1. half-Heusler BiNiZr: DFT (r2SCAN) atomic volume 20.3 Å³/atom
2. (010)-oriented BiSc3S6 surface (#11), t_film = 3.8 Å: hybrid DFT (HSE06) calculated smallest direct gap 3.138 eV
3. Cd2MgS3, slab cut parallel to the (10-10) plane, ~10 Å slab cut parallel to {211} of the cubic parent structure, with Zn occupying the outermost Cd sites: hybrid DFT (HSE06) calculated smallest direct gap 2.040 eV
4. Ba2Pt2Au2BiAsSb2 (Pm): DFT-LDA density of electronic states g(E) within roughly 0.4 eV on either side of the Fermi level 0.351 states/eV per atom
5. Pd4AuZn5 (P4/mmm), (110) surface, 8.1 Å film: HSE12s (remark: doubtful: it includes the strain energy of another functional's geometry) surface energy per unit area 1.24 J/m2
6. ScPtSn (P-62m): MS2 atomic volume 19.2 Å³/atom; vs expt.: ScPtSn (P-62c): volume 19.13 Å³/atom (diffraction)
7. (001)-oriented W2Ta surface (#12), t_film = 18.2 Å: EAM (force field) surface energy per unit area 2.67 J/m2
8. AuPd8 (#139): DFT (r2SCAN) lattice parameter a 8.337 angstrom, unit-cell edge length c 3.938 angstrom
9. Cu2Ba2O3, slab cut parallel to the (100) plane, roughly 13 angstroms thick, using the ordered phase's crystallographic axes: SG4 conduction band minimum below the vacuum level 1.61 eV
10. Ti4TaRu3Cu2 (Cm), neutral Ru-on-Ti antisite (site 3 of 4), 30-atom cell: r2SCAN+SOC density of electronic states g(E) within roughly 0.4 eV on either side of the Fermi level 0.646 states/eV per atom
11. rhombohedral MoS2, Rh_Mo, doped with 5% rhodium: LMBJ cell spin magnetic moment 3 μ_B, maximum local spin moment 0.522 μ_B
12. (110)-oriented MgC2 surface (#136), t_film = 8.3 Å: hybrid DFT (HSE06) ionization potential 7.17 eV